Calculated properties

Formula	Space group	Case	Theory	Remark	Volume per atom [A^3/atom]	observed
FeSn2	I4/mcm	-0.8% biaxial strain in the (001) plane	PET-OMat-S (machine-learned potential)	-	19.0	unstrained FeSn2 (I4/mcm): volume = 18.92 Å³/atom (295 K, diffraction)
C₄SiTaTi₂	P3m1	-	r2SCAN+rVV10	-	12.6	-
O₃PbTi	R3c	-	r2SCAN	-	12.5	O3PbTi (P4mm): volume = 12.66 Å³/atom (90 K, diffraction)
In₆Ni₂PdSn	Pm	-	SevenNet-0 (machine-learned potential)	doubtful: it relaxed to a cell whose proportions differ from the given one's by over 8%	21.5	-
ordered CdSn₀.₅Si₀.₅As₂	Ama2	-	PET-OMAD-S (machine-learned potential)	-	25.9	-
Ag₂Ga₂S₅Zn	Cm	(001) in-plane biaxial strain of -0.5%	r2SCAN	-	21.0	-
FeSi	P2₁/c	[100] axis strained uniaxially by -0.8%	PBEsol	-	10.7	-
Co₂Ni₇Pt₂	C2/m	-	PBEsol	-	11.3	-
kagome LuMn6Sn6	P6/mmm	-	PBE	-	17.6	-
Cu₃Pb	Pmmn	-	PBEsol	-	15.2	-
MgMnRu2	R-3m	+3% biaxial strain in the (0001) plane	SevenNet-0 (machine-learned potential)	-	14.3	-
OsPd₄Sc₅	P4/mmm	-	r2SCAN	-	17.5	-